Computed values

According to LDA, Hf3Pt2NiAl3 [P-62m] (+0.8% uniaxial strain along [0001]) has a volume of 16 Å³ per atom.

According to CAM-B3LYP, SiIBr2 [C2/m] has a calculated smallest direct gap of 7.534 eV.

According to HSE06, HgPbSe [P3m1] (on the lattice of HgSnSe) has a density of states within about 0.2 eV of the Fermi level of 0.138 states/eV per atom.

At the PBEsol level, wurtzite MnTe [P63mc] (+2% biaxial strain in the (10-10) plane) (remark: not the ground state) shows a calculated band gap of 0.0 eV. In experiments on MnTe (P63mc), the band gap is 2.4 eV (film, UV-Vis absorption).

According to M08-SO, ordered In0.6Al0.4Sb [R3m] has a calculated band gap of 2.1 eV.

At the r2SCAN level, SbSnPS6 [R3] shows a hole mass (harmonic mean over directions) of 0.566 m_e.

At the r²SCAN+D3(BJ) level, β-gallium selenide [P63/mmc] (-1% uniaxial strain along [0001]) shows a calculated band gap of 1.4 eV. In the lab, unstrained GaSe (P63/mmc) shows a band gap of 2.0 eV.

According to PET-OMat-S (machine-learned potential), Co3Pd [P-6m2] has a lowest optical phonon at the zone centre (negative if imaginary) of 90.50 cm⁻¹.